{"compound": "ZrPtIn5", "space_group": "P4/mmm, tetragonal", "method": "PET-MAD-S 1.6 (machine-learned potential)", "volume per atom [Å^3/atom]": 22.3}
{"compound": "ScZr2N3", "space_group": "P-3m1, trigonal", "method": "r²SCAN", "volume per atom [Å^3/atom]": 11.8}
{"compound": "V2GaC MAX phase", "method": "HSE06", "volume per atom [Å^3/atom]": 11.6}
{"compound": "ordered Ge0.25Sn0.75", "space_group": "Cmme, orthorhombic", "method": "MACE-MPA-0 (machine-learned potential)", "volume per atom [Å^3/atom]": 34.5}
{"compound": "MgHg4S3Te2", "space_group": "I-4m2, tetragonal", "method": "r²SCAN", "volume per atom [Å^3/atom]": 29.2}
{"compound": "KN3", "space_group": "R-3m", "lab value": "KN3 (I4/mcm): volume 16.62 Å³/atom (diffraction)", "method": "r²SCAN", "volume per atom [Å^3/atom]": 20.4}
{"compound": "CaBePH", "space_group": "P3m1, trigonal", "method": "HSE06", "volume per atom [Å^3/atom]": 13.5}
{"compound": "BaAg2Ga", "space_group": "R-3m", "method": "HSE06", "volume per atom [Å^3/atom]": 27.3}
{"compound": "ordered In0.5Al0.5Se", "space_group": "Cc, monoclinic", "method": "SevenNet-l3i5 (machine-learned potential)", "volume per atom [Å^3/atom]": 28.0}
{"compound": "ordered Cs0.4Li0.6I", "space_group": "C2/m, monoclinic", "method": "r²SCAN", "volume per atom [Å^3/atom]": 39.5}
{"compound": "La2Ir2Ni", "space_group": "Immm", "system": "+3% biaxial strain in the (001) plane", "method": "r²SCAN", "volume per atom [Å^3/atom]": 21.7}
{"compound": "ordered PbSe0.5Te0.5", "space_group": "P3m1, trigonal", "system": "under 0.5 GPa", "method": "r²SCAN", "volume per atom [Å^3/atom]": 39.0}
{"compound": "BiAlSb2S6", "space_group": "R3m", "method": "rVV10", "volume per atom [Å^3/atom]": 23.9}
{"compound": "Cd4Zn2STe5", "space_group": "P3m1", "method": "PET-OMAD-S (machine-learned potential)", "volume per atom [Å^3/atom]": 30.6}
{"compound": "GaAl2As3", "space_group": "I-4m2", "system": "at 2 GPa", "method": "PBEsol", "volume per atom [Å^3/atom]": 22.4}
{"compound": "Ba4Pt2ZnCuSb4", "space_group": "Imm2, orthorhombic", "method": "MACE-MPA-0 (machine-learned potential)", "volume per atom [Å^3/atom]": 30.4}
{"compound": "Y3PdAg2", "space_group": "P4/mmm", "method": "BEEF-vdW", "volume per atom [Å^3/atom]": 23.7}
{"compound": "TaRhCoZn", "space_group": "I-4m2, tetragonal", "system": "under 20 GPa", "method": "r²SCAN-L", "volume per atom [Å^3/atom]": 12.8}
{"compound": "BaMgAl", "space_group": "I4/mmm, tetragonal", "system": "uniaxially strained by -1% along [110]", "method": "TM", "volume per atom [Å^3/atom]": 30.7}
{"compound": "LaRuSi3", "space_group": "I4mm", "method": "r²SCAN", "volume per atom [Å^3/atom]": 18.1}
{"compound": "MgMoN2", "space_group": "P63/mmc, hexagonal", "system": "(10-10) biaxial strain, ε = +3%", "lab value": "unstrained MgMoN2 (P63/mmc): volume 9.68 Å³/atom (298 K, diffraction)", "method": "PBEsol", "volume per atom [Å^3/atom]": 10.0}
{"compound": "Ag5InF8", "space_group": "I-4, tetragonal", "method": "r²SCAN", "volume per atom [Å^3/atom]": 13.2}
{"compound": "double perovskite strontium aluminum tantalate", "space_group": "Fm-3m, cubic", "system": "under 4 GPa", "method": "LDA", "volume per atom [Å^3/atom]": 11.2}
{"compound": "Y2Pt3PdZn2", "space_group": "P3m1, trigonal", "method": "AM05", "volume per atom [Å^3/atom]": 18.1}